At the DFT-HSE06 level, a (001) slab of strontium copper manganese telluride (SrCuMnTe$_{3}$) (space group P2$_{1}$/m) (9.0 Å thick) shows a magnetic moment of 0.69 μ_B/atom.
Experiment gives PuSb (Fm-3m) a net moment of 0.335 μB/atom (by magnetisation measurements). According to BLYP, NaCl-type PuSb has a magnetic moment of 2.50 μ_B/atom.
At the DFT-r2SCAN level, the Hf-Ru-Co-Rh compound Hf$_{8}$Ru$_{2}$CoRh (space group I4/mmm) shows a magnetic moment of 0.09 μ_B/atom.
According to DFT-r2SCAN, the Co-Pt-Al compound CoPt$_{3}$Al$_{4}$ (space group Im$\bar{3}$m) has a magnetic moment of 0.20 μ_B/atom.
At the DFT-HSE06 level, a (110) slab of Ir-Co-Pt compound Ir$_{3}$Co$_{4}$Pt (space group P4mm) (3.7 Å thick) shows a magnetic moment of 1.61 μ_B/atom.
At the DFT-HSE06 level, the Rh-Ni compound Rh$_{3}$Ni (space group Fmmm) shows a magnetic moment of 0.55 μ_B/atom.
At the optB88-vdW level, FePt2Ni2 (space group R3m) shows a magnetic moment of 0.92 μ_B/atom.
According to DFT-r2SCAN, the (11-20) surface of CoPt2Ni2 (space group R3m) (5.3 Å film) has a magnetic moment of 0.90 μ_B/atom.